DFT results

wurtzite BN, +1.5% uniaxial strain parallel to [0001]
functional: r²SCAN
remark: without LO-TO splitting
top optical phonon: 1134 cm-1
observed: unstrained BN (hexagonal, AA' stacking, P63/mmc): highest zone-centre phonon = 1367 cm⁻¹ (infrared spectroscopy)

HfSnO4 in Cmmm, #65, under uniaxial strain of +2.4% in the [100] direction, other dimensions fixed
functional: PET-OMAD-S (machine-learned potential)
remark: without LO-TO splitting
top optical phonon: 724 cm-1